Q: What does rVV10 give for NbNi₂Fe (P4/mmm) (remark: doubtful: the cell is unstable against strain in DFT)?
A: The C11 is 185.4 GPa, the C12 is 225.7 GPa, the C13 is 127.8 GPa, the C33 is 313.4 GPa and the C44 is 62.71 GPa.

Task: estimate the GGA-PBEsol result for Ge₃Sn₄C₅ (P3m1).
Answer: atomic volume 15.9 Å³ per atom

In experiments on AgAlS2 (I-42d), the band gap is 3.13 eV (single crystal, room-temperature gap).
Task: estimate the HSE result for chalcopyrite silver aluminum sulfide.
Answer: theoretical minimum direct band gap 3.185 eV

Task: estimate the PBEsol+D3(BJ) result for SbSe2 (P-3m1) (remark: doubtful: it includes the strain energy of another functional's geometry).
Answer: E − E(C2/m) 39.83 meV per atom